According to SevenNet-l3i5 (machine-learned potential), PbGeCSi (R3m) (remark: without LO-TO splitting) has a highest-frequency Γ mode without LO–TO splitting of 783 cm^-1.
According to DFT-PBEsol, EuH₂ (Pnma, #62) ((001) in-plane biaxial strain of +1.5%) has a mean atomic volume of 12.6 A^3/atom. Experimentally, unstrained EuH2 (Pnma) has a volume of 14.20 Å³/atom (diffraction).
At the HSE06@PBE level, MoSTe (R3m) shows a calculated band-gap energy of 0.73 eV.
At the DFT (LDA) level, a 2D sheet of AgBiCl₄ (+4% uniaxial strain along the shortest lattice vector) shows an electron effective mass m* of 0.51 m_0.
At the PET-OMAD-S (machine-learned potential) level, ordered MgS₀.₅Se₀.₅ (Cm, #8) shows a mean atomic volume of 24.3 A^3/atom.
According to DFT-PBE, TiWO5 (Pmn21) (+0.5% biaxial strain in the (001) plane) has a strain energy of 0.447 meV atom⁻¹ and a mean in-plane stress (negative in compression) of 1.031 GPa.
According to HSE06@PBE, Pb₂ZrSnO₆ (Pmm2, #25) has a calculated band-gap energy of 3.48 eV.
At the GFN1-xTB (tight binding) level, NbSSe (P3m1, #156) shows a mean atomic volume of 16.6 A^3/atom.